Computed values

HLE17 run on Al4GeSiO10 (Amm2) finished: calculated largest eigenvalue gap in the neighborhood of the Fermi level = 5.059 eV, calculated HOMO-LUMO gap = 5.059 eV
PBEsol run on La6CuSe5 (C2/m, monoclinic), (010)-oriented surface, 12.7-Å-thick slab finished: E_surf = 0.98 J/m2
PET-OMat-S (machine-learned potential) run on ScBiS2 (C2/c, monoclinic) finished: average volume per atom = 25.0 Å^3/atom
HISS run on UReB3 (P6_3/mmc, hexagonal), Sr replacing U, 1 out of 6 finished: mean density of states in a window of roughly ±0.4 eV centred on EF = 0.194 states/eV per atom
r2SCAN run on SrPdZnSn2 (P4/nmm, tetragonal), (100)-oriented surface, 6.8-Å-thick slab finished: E_surf = 0.85 J/m2
r2SCAN run on Zr2TaSi2 (P4/mbm) finished: unit-cell edge length a = 6.859 Å, cell parameter along the c axis = 3.747 Å, density = 7.906 g/cm^3, nearest-neighbor distance averaged over all atoms = 2.592 Å, mean interatomic distance between tantalum and its 4 nearest neighbouring atoms = 2.710 Å
PBEsol run on RhPd5 (Cmmm, orthorhombic), (100)-oriented surface, 7.7-Å-thick slab finished: work function Φ = 5.24 eV
r2SCAN+rVV10 run on Tl2ReBr6 (C2/m, monoclinic), Te replacing Br (site 1 of 2), 1 out of 24 (remark: not the ground state) finished: total spin magnetic moment of the cell = 11 Bohr magnetons, maximum atom-resolved spin moment = 2.124 Bohr magnetons
HSE06 run on YScGe2 (Pmc21) (remark: doubtful: it includes the strain energy of another functional's geometry) finished: E_f = -0.92 eV per atom
PBE0 run on Cu3GaAl2Se6 (C2, monoclinic), S replacing Se (site 4 of 6), 1 out of 12 finished: calculated largest eigenvalue gap in the neighborhood of the Fermi level = 2.663 eV, calculated HOMO-LUMO gap = 2.663 eV
PBEsol run on Ti3InN (C2/m), Pb substituting for In, 1 in 6 finished: mean density of states in a window of roughly ±0.4 eV centred on EF = 0.686 states/eV per atom
PBEsol run on Ni2AgAl3 (P4/mmm), (110) surface, 8.1 Å film finished: work function Φ = 4.70 eV
PBEsol+D3(BJ) run on PNF2 (Cmc2_1, orthorhombic) finished: average volume per atom = 12.5 Å^3/atom; vs lab value: volume 14.20 Å³/atom (diffraction)
optB88-vdW run on YScAgZn (F-43m, cubic) finished: mean density of states in a window of roughly ±0.4 eV centred on EF = 0.973 states/eV per atom
PBEsol run on ZrTa5Mo6 (Immm, orthorhombic), (001)-oriented surface, 13.6-Å-thick slab finished: E_surf = 2.97 J/m2
HSE12s run on Sc4ZrN5 (Immm, orthorhombic), (010)-oriented surface, 4.5-Å-thick slab finished: mean density of states in a window of roughly ±0.2 eV centred on EF = 0.320 states/eV per atom